First-principles data

Within r²SCAN, Ba4Mn2TaSbO11F (I41md) is found to have a shear modulus of 81 GPa and a Young's modulus of 203 GPa.
Within r²SCAN, Bi2IrO6 (R3) is found to have a shear modulus of 30 GPa and a Young's modulus of 76 GPa.
Within r²SCAN, AlPO4 (P21/c) is found to have a shear modulus of 46 GPa and a Young's modulus of 116 GPa. In experiments on AlPO4 (α-quartz type, P3121), the shear modulus is 33.02 GPa (298 K, Hill average from single-crystal constants, ultrasonic pulse).
NiLiN (Pmc21, #26) was studied in r²SCAN, where its shear modulus equals 33 GPa and its Young's modulus equals 86 GPa.
Within r²SCAN, Ti2CN (R-3m, #166) is found to have a shear modulus of 208 GPa and a Young's modulus of 501 GPa. Experimentally, Ti2CN (alloy, Fm-3m) has a Young's modulus of 430 GPa (sound velocity).
Within r²SCAN, chromium(III) tantalate (Pmmm, #47) is found to have a shear modulus of 107 GPa and a Young's modulus of 280 GPa. In experiments on CrTaO4 (alloy, P42/mnm), the shear modulus is 107 GPa and the Young's modulus is 268 GPa.
MgCu5O8 (P-1, #2) was studied in r²SCAN, where its shear modulus equals 51 GPa and its Young's modulus equals 133 GPa.
B2 MnV was studied in r²SCAN, where its shear modulus equals 83 GPa and its Young's modulus equals 189 GPa.
PbY2ZrO6 (R3) was studied in r²SCAN, where its shear modulus equals 60 GPa and its Young's modulus equals 157 GPa.
Pt3V (Pm-3m, #221) was studied in LDA, where its shear modulus equals 130 GPa and its Young's modulus equals 339 GPa.
Within r²SCAN, double perovskite MoZnBa2O6 is found to have a shear modulus of 63 GPa and a Young's modulus of 164 GPa.
ErCrCoSi2 (P4/nmm) was studied in r²SCAN, where its shear modulus equals 93 GPa and its Young's modulus equals 226 GPa.